{"compound": "monoclinic Mg5In6", "space_group": "C2/m", "method": "r²SCAN", "G [GPa]": 18, "elastic modulus [GPa]": 47}
{"compound": "rhombohedral ordered InGe0.5Si0.5Se", "space_group": "R3m", "method": "HSE06+D3", "theoretical E_g (direct) [eV]": 1.14, "crystal density [g/cm3]": 5.27}
{"compound": "tetragonal Ag3CdIn4", "space_group": "I4/mmm", "system": "(101) face", "method": "r²SCAN+rVV10", "surface energy γ [J/m2]": 0.6}
{"compound": "tetragonal Cs2Tl2PdSn2Te9", "space_group": "P4/mbm", "method": "r²SCAN+rVV10", "highest principal lattice thermal conductivity (LTC) at room temperature from an r2SCAN phonon BTE calculation [W m-1 K-1]": 0.36}
{"compound": "rhombohedral PbBi3", "space_group": "R-3m", "method": "r²SCAN+D4", "cell volume per atom [A^3/atom]": 35}
{"compound": "BaSnTeO6", "space_group": "P312", "system": "(0001) surface", "method": "r²SCAN", "remark": "may be polar", "surface energy γ [J/m2]": 2.0}
{"compound": "spinel nickel germanate", "system": "temperature: 300", "method": "r²SCAN+U", "remark": "without scattering by spins", "maximum directional κ_L at room temperature from the r2SCAN+U phonon Boltzmann transport equation [W m-1 K-1]": 35.89, "orientation-averaged κ_ph at room temperature with all elements monoisotopic (Boltzmann transport, r2SCAN with a Hubbard U correction) [W m-1 K-1]": 37.11, "lattice thermal conductivity along the a axis at room temperature from the Boltzmann transport equation with r2SCAN+U [W m-1 K-1]": 35.89, "r2SCAN+U phonon thermal conductivity in the b direction at room temperature from the Boltzmann transport equation [W m-1 K-1]": 35.89, "κ_L along c at room temperature (r2SCAN+U, phonon BTE) [W m-1 K-1]": 35.89}
{"compound": "tetragonal ErPtGa5", "space_group": "P4/mmm", "system": "(112) face", "method": "r²SCAN", "workfunction [eV]": 4.4}
{"compound": "KNiH3", "space_group": "Pm-3m", "method": "r²SCAN", "net magnetic moment μ [μB per atom]": 0.0}
{"compound": "rhombohedral LiAlW4Si7N16", "space_group": "R-3m", "method": "HSE", "theoretical band gap in the presence of spin-orbit coupling [eV]": 2.77}
{"compound": "monoclinic YTa2O5N", "space_group": "Pc", "system": "gap: HSE06, wavelength: 589, thickness: 500", "method": "r²SCAN with independent particles and HSE06's gap, at 589 nm", "refractive index at 589 nm (for photon energies below the direct gap)": 2.32, "Δn at 589 nm (for hν < direct E_g)": 0.012}
{"compound": "tetragonal Sr2SiB2O7", "space_group": "P-42_1m", "method": "r²SCAN", "remark": "without LO-TO splitting", "highest-frequency Γ mode without LO–TO splitting [cm⁻¹]": 1231}
{"compound": "Li4Ga2Al", "space_group": "R-3m", "method": "r²SCAN", "G [GPa]": 32, "elastic modulus [GPa]": 76}
{"compound": "AlB2-type vanadium diboride", "space_group": "P6/mmm", "measured": "resistivity 13 μΩ cm (295 K, handbook value)", "method": "GGA-PBEsol", "room-temperature resistivity [μΩ·cm]": 7}
{"compound": "orthorhombic indium nitride", "space_group": "Pnma", "method": "Meep, on r²SCAN", "wire-grid polarisation extinction ratio for 193 nm light [dB]": 30.0, "TM transmittance of the wire-grid polarizer at 193 nm [%]": 29}
{"compound": "ZrTi4Sn3O16", "space_group": "Pc", "method": "HSE06, on the structure from r²SCAN, of the electrons alone, at long wavelengths", "optical birefringence from the HSE06 hybrid functional": 0.047, "index of refraction calculated with HSE06": 2.172}
{"compound": "tetragonal ScNb2MoC3H", "space_group": "P4/mmm", "method": "GGA-PBEsol", "G [GPa]": 182, "elastic modulus [GPa]": 445}
{"compound": "normal spinel magnesium indium sulfide", "system": "(211) face", "method": "r²SCAN", "surface energy γ [J/m2]": 0.6}
{"compound": "monoclinic AgZn2AuO4", "space_group": "C2/m", "method": "HSE", "theoretical electronic band gap [eV]": 2.5}
{"compound": "orthorhombic Sr2PaP3", "space_group": "Immm", "method": "r²SCAN+rVV10", "cell volume per atom [A^3/atom]": 26}
{"compound": "orthorhombic calcium pyrotantalate", "space_group": "Imma", "system": "(011) face", "method": "r²SCAN", "surface energy γ [J/m2]": 1.4}
{"compound": "triclinic silicon telluride", "space_group": "P1", "system": "temperature: 600, bands: hse06, carriers: electrons, doping: 19", "method": "strained cells' levels (r²SCAN, without spin-orbit coupling)", "electron deformation potential [eV]": 1.1}
{"compound": "tetragonal ordered Mg0.5Cd0.5SiAs2", "space_group": "I-4", "method": "r²SCAN", "percentage of the positive CTE contribution offset by negative-Grüneisen modes at room temperature (r2SCAN) [%]": 15, "α_V/3 at room temperature (r2SCAN, full QHA) [×10⁻⁶ K⁻¹]": 5.6, "largest principal value of the r²SCAN thermal expansion tensor at room temperature [×10⁻⁶ K⁻¹]": 8.8, "r²SCAN coefficient of thermal expansion along the direction of lowest expansion at room temperature [×10⁻⁶ K⁻¹]": -1.1, "lowest axial thermal expansion coefficient α_min at room temperature from r²SCAN [×10⁻⁶ K⁻¹]": -1.1}
{"compound": "tetragonal ScSbO4", "space_group": "I4_1md", "system": "temperature: 300", "method": "r²SCAN", "highest principal lattice thermal conductivity (LTC) at room temperature from an r2SCAN phonon BTE calculation [W m-1 K-1]": 22.07, "lattice contribution to the thermal conductivity at room temperature (directional average, single isotope per element, r2SCAN + BTE) [W m-1 K-1]": 19.70, "4-phonon to total scattering rate ratio for heat-carrying modes (phonon BTE, r2SCAN, 300 K) [%]": 3.0, "mean free path above which phonons carry half of the heat at room temperature (Boltzmann transport, r²SCAN) [nm]": 74.5, "lattice thermal conductivity along the a axis at room temperature from the Boltzmann transport equation with r2SCAN [W m-1 K-1]": 18.40, "b-axis κ_l at room temperature obtained by solving the BTE with the r²SCAN functional [W m-1 K-1]": 18.40}